Simulation summary

Calculations on willemite-II N4Si3 ((111) in-plane biaxial strain of -0.5%) with HSE06@PBE yield a theoretical E_g of 5.51 eV. Experimentally, unstrained N4Si3 (amorphous) has a band gap of 5.0 eV (298 K).

Calculations on FeSi-type RuSi [P213] with TPSS yield a theoretical E_g of 0.25 eV. Experimentally, it has a band gap of 0.26 eV (electrical transport).